Calculated properties

Task: estimate the r2SCAN+rVV10 result for hexagonal LaPtPO in P6_3/mmc.
Answer: volume 18.7 A^3/atom

Task: estimate the DFT-r2SCAN result for orthorhombic AuScGeO5 in Pmma.
Answer: volume 14.7 A^3/atom

Q: What does DFT-r2SCAN give for trigonal LaHf4Mo2 in P3?
A: The volume is 22.1 A^3/atom.

Task: estimate the HSE06+D3 result for hematite (iron sesquioxide).
Answer: volume 9.9 A^3/atom
Experimentally, it has a volume of 10.09 Å³/atom (diffraction).